DFT results

## Cr2YLaO6 [R3], +2% uniaxial strain along [0001]
revPBE results
largest spin moment on one atom: 2.547 μB

## Nb2C [P-3m1], +2.4% biaxial strain in the (0001) plane, other dimensions held
PBEsol results
remark: without LO-TO splitting
top optical phonon: 595 cm-1

## Li5SbO5 [C2/m], -1.5% uniaxial strain along [001]
PBEsol results
lattice constant a: 9.678 Å
lattice constant b: 4.034 Å
lattice constant c: 5.718 Å
density: 3.706 g/cm³
mean distance to the nearest neighbour: 1.958 Å
shortest distance from Li to its first shell of neighbours: 1.926 Å
observed: Li5SbO5 (C2/m): a = 9.724, b = 3.984, c = 5.792 Å (powder neutron diffraction, on the paper's own axes)

## K5PS4Cl2 [Amm2]
PBEsol results
lowest optical phonon at the zone centre (negative if imaginary): 41.16 cm⁻¹
mean electronic relative permittivity: 2.956
long-wavelength refractive index (mean over directions): 1.719